DFT results

PBE gives the Cr-Ni compound CrNi₃ (R3̄m, No. 166) (-2.4% biaxial strain in the (0001) plane) a net magnetic moment μ of 0.31 Bohr magnetons per atom. rev-vdW-DF2 predicts that SnGe3Te4 (Pm) (-3% biaxial strain in the (001) plane, other dimensions held) has an average nearest-neighbor distance ⟨d_NN⟩ of 2.811 Å, a distance from tin to the closest atom in its first coordination shell of 2.993 Å and a maximum distance from Sn to its first-shell neighbors of 3.185 Å. r2SCAN gives β-tin-type InSb (I4̄m2, No. 119) (+0.8% biaxial strain in the (001) plane) a volume per atom of 27.8 Å^3/atom. When unstrained InSb (F-43m) is measured, the volume is 33.98 Å³/atom (diffraction). PET-MAD-S 1.6 (machine-learned potential) predicts that VReIrPt (Pmm2) (-1.5% biaxial strain in the (001) plane) has a strain-induced change in total energy of 10.85 meV/atom and a mean in-plane stress σ_∥ (positive = tensile) of -8.566 GPa. SevenNet-0 (machine-learned potential) predicts that BaSrZr₂O₆ (barium strontium zirconium oxide) (Amm2, No. 38) (+1.2% biaxial strain in the (001) plane) has a volume per atom of 15.3 Å^3/atom. PBE predicts that SiZr2TiO8 (C2/m) has a calculated band-gap energy of 1.50 eV. PBE gives In₂GaAlN₄ (indium gallium aluminum nitride) (P3m1, No. 156) (P3m1 order with 10% unlike pairs) (remark: doubtful: it includes the strain energy of another functional's geometry) a ΔH_f of -0.28 eV atom⁻¹. RPBE predicts that Zr₂CN (P4/mmm, No. 123) (P4/mmm order with 22% unlike pairs) has a calculated band-gap energy of 0.00 eV. MACE-MPA-0 (machine-learned potential) gives TiW3Al2C2 (P-6m2) a ΔH_f of -0.25 eV atom⁻¹. MACE-MPA-0 (machine-learned potential) predicts that Ca₂TiPbO₆ (calcium titanium lead oxide) (P4/mmm, No. 123) has a lowest zone-center optical phonon frequency (negative if imaginary) of -257.4 cm⁻¹. PBE predicts that the Pt-Bi compound PtBi₂ (P31m, No. 157) (+2.4% biaxial strain in the (0001) plane) has an a-axis lattice constant of 6.850 Å, a unit-cell parameter c of 6.133 Å, a mass per unit volume of 12.26 g/cm³, an average nearest-neighbor distance ⟨d_NN⟩ of 2.817 Å, a distance from bismuth to the closest atom in its first coordination shell of 2.764 Å and a maximum distance from Bi to its first-shell neighbors of 2.873 Å. When unstrained PtBi2 (pyrite, Pa-3) is measured, the density is 13.526 g/cm³ (298 K). When unstrained PtBi2 (trigonal layered, noncentrosymmetric P31m) is measured, a = 6.571, c = 6.171 Å (single crystal, single-crystal X-ray diffraction). PBE0@PBE gives β-quartz SiO₂ (+4.5% biaxial strain in the (0001) plane, other dimensions held) a calculated band-gap energy of 7.58 eV. Measurements on unstrained SiO2 (amorphous, fused silica) find a band gap of 9.0 eV (298 K). r2SCAN gives CaPbSn₂O₆ (calcium lead tin oxide) (P4/mmm, No. 123) (at 10 GPa) a calculated direct band gap of 4.126 eV. PBE+D3(BJ) gives W2S3Te (Imm2) (-0.8% biaxial strain in the (010) plane) a volume per atom of 19.1 Å^3/atom. MACE-MPA-0+D3(BJ) (machine-learned potential) gives MgZn₂O₃ (magnesium zinc oxide) (P6₃mc, No. 186) a ΔH_f of -2.00 eV atom⁻¹. GW (G0W0@PBE) predicts that Ge₃Si₅ (P3m1, No. 156) (-2% biaxial strain in the (0001) plane) has a calculated direct band gap of 1.261 eV. PBE+D3(BJ) gives GaCuOSe (Pmm2, No. 25) (at 2 GPa) a calculated band-gap energy of 0.00 eV. PBE+D3(BJ) gives MoSeTe (R3m, No. 160) (+4.5% shear strain between [1-100] and [11-20]) an average nearest-neighbor distance ⟨d_NN⟩ of 2.582 Å, a distance from tellurium to the closest atom in its first coordination shell of 2.694 Å and a maximum distance from Te to its first-shell neighbors of 2.727 Å. PBEsol gives the Ir-Co-Al compound IrCo₉Al₂ (P3̄m1, No. 164) (at 2.5 GPa) an electronic density of states near the Fermi level (within about 0.4 eV) of 1.173 states/eV per atom, a spin polarisation of the electronic states near the Fermi level of -50.12 % and a maximum atom-resolved spin moment of 1.689 Bohr magnetons. PBE gives MnSnTa₂O₈ (manganese tin tantalum oxide) (C2/m, No. 12) (+0.8% biaxial strain in the (100) plane) a maximum atom-resolved spin moment of 4.829 Bohr magnetons, a strain-induced change in total energy of 0.578 meV/atom and a mean in-plane stress σ_∥ (positive = tensile) of 0.762 GPa. PBEsol gives NaAuO₂ (sodium gold oxide) (Cmcm, No. 63) a volume per atom of 14.8 Å^3/atom. PBE predicts that AuCu3-type Pb₃La (remark: doubtful: the k-mesh, or the interpolation on it, may be too coarse) has an electronic density of states near the Fermi level (within about 0.2 eV) of 0.697 states/eV per atom and an avg. Fermi velocity v_F of 4.969 10⁵ m/s. r2SCAN predicts that ZrVS₂Se₂ (P3m1, No. 156) (on the lattice of HfZrS2Se2) has an electronic density of states near the Fermi level (within about 0.2 eV) of 0.344 states/eV per atom, a spin polarisation of the electronic states near the Fermi level of 79.32 % and a maximum atom-resolved spin moment of 1.466 Bohr magnetons. PET-OMat-S (machine-learned potential) predicts that Sr₂FeCuO₆ (strontium iron copper oxide) (Fm3̄m, No. 225) has a lowest zone-center optical phonon frequency (negative if imaginary) of -63.53 cm⁻¹. r2SCAN predicts that the Fe-Ir-Pt-Ni compound Fe₃IrPtNi (P4mm, No. 99) (remark: not the ground state) has an electronic density of states near the Fermi level (within about 0.2 eV) of 0.900 states/eV per atom, a spin polarisation of the electronic states near the Fermi level of -72.18 % and a maximum atom-resolved spin moment of 3.305 Bohr magnetons. PBE gives BaSrTi₂O₆ (barium strontium titanium oxide) (P4/mmm, No. 123) (-2% biaxial strain in the (110) plane) a m_h* (harmonic average over directions) of 1.162 mₑ, a strain-induced change in total energy of 12.14 meV/atom and a mean in-plane stress σ_∥ (positive = tensile) of -7.652 GPa. PET-OMAD-S (machine-learned potential) predicts that ZrTaNb₄N₆ (zirconium tantalum niobium nitride) (P3m1, No. 156) (at 5 GPa) has a volume per atom of 10.5 Å^3/atom. PBEsol gives pyrophanite (TiMnO₃) (-1% uniaxial strain along [0001]) a net magnetic moment μ of 0.00 Bohr magnetons per atom. PET-OMat-S+D3(BJ) (machine-learned potential) gives Pb₃ZrTi₂O₉ (lead zirconium titanium oxide) (Pmm2, No. 25) (+3% biaxial strain in the (100) plane, other dimensions held) a strain-induced change in total energy of 15.05 meV/atom and a mean in-plane stress σ_∥ (positive = tensile) of 5.295 GPa. PBE gives Ge₇Si (P3m1, No. 156) (+3% biaxial strain in the (0001) plane, other dimensions held) a strain-induced change in total energy of 18.73 meV/atom and a mean in-plane stress σ_∥ (positive = tensile) of 4.015 GPa. PET-OMat-S (machine-learned potential) predicts that the Cu-Co compound CuCo₇ (P4/mmm, No. 123) has an elastic constant C44 of 131.2 GPa. PBE predicts that BaCaPb2O6 (P4/mmm) (remark: doubtful) has an electronic density of states near the Fermi level (within about 0.2 eV) of 0.114 states/eV per atom.